Calculated properties

Within PBE+U, orthorhombic EuNi2PbSn3 [No. 62] is found to have a formation enthalpy of -0.27 eV/atom.

rhombohedral Co3PtNi3 [No. 160] was studied in PET-OMat-S (machine-learned potential), where its formation enthalpy equals 0.04 eV/atom.

CrFe2 [Fmmm] (-0.5% biaxial strain in the (001) plane) was studied in GGA-PBEsol, where its calculated band gap equals 0.00 eV.

Within LDA, tetragonal Ba2ZrTiO6 [No. 123] (pressure: 8 GPa) is found to have a (V − V0)/V0 of -3.941 %.

Within MACE-MPA-0 (machine-learned potential), tetragonal TiVO4 [No. 113] ((100) biaxial strain, ε = +1.5%) is found to have a volume of 10.7 Å3/atom.

TaMnRuAl [F-43m] (-1% biaxial strain in the (001) plane) was studied in LDA, where its net magnetization equals 0.19 Bohr magnetons per atom.

Within r²SCAN, a 2D sheet of Sn2SSe3 (remark: doubtful) is found to have a valence band maximum below the vacuum level of 6.37 eV.

Within SevenNet-0 (machine-learned potential), monoclinic HfVSe4 [No. 7] is found to have a volume of 22.2 Å3/atom.

Within GGA-PBEsol, 4H-carborundum (+1% strain applied along the [0001] axis) is found to have a calculated band gap of 2.05 eV. Experiment gives unstrained SiC (4H, P63mc) a band gap of 3.23 eV (indirect).

trigonal GeSiP2 [No. 156] was studied in PET-OMAD-S (machine-learned potential) (remark: doubtful: it includes the strain energy of another functional's geometry), where its formation enthalpy equals -0.03 eV/atom.

Within GGA-PBEsol, cubic Mg2CuCd [No. 225] is found to have a single-crystal elastic constant C44 of 51.56 GPa and a Poisson's ratio νH in the Hill approximation of 0.333.

Within GGA-PBEsol, cubic Cs2RbInF6 [No. 225] (-3% strain applied along the [111] axis) is found to have a volume of 20.9 Å3/atom.

Within GGA-PBEsol, LiCrS2 [C2/m] (-0.8% biaxial strain in the (001) plane) is found to have a net magnetization of 0.00 Bohr magnetons per atom.

Within GGA-PBE, orthorhombic Ca2Co7P4 [No. 31] is found to have a volume of 13.1 Å3/atom.

D019 Ti3Ga [No. 194] (-0.75% strain applied along the [11-20] axis) was studied in r²SCAN, where its volume equals 16.1 Å3/atom. When unstrained Ti3Ga (P63/mmc) is measured, the volume is 16.54 Å³/atom (diffraction).

Within GFN1-xTB (tight binding), Pt [Fm-3m] is found to have a volume of 17.3 Å3/atom. Experimentally, Pt (Fm-3m) has a volume of 15.09 Å³/atom (diffraction).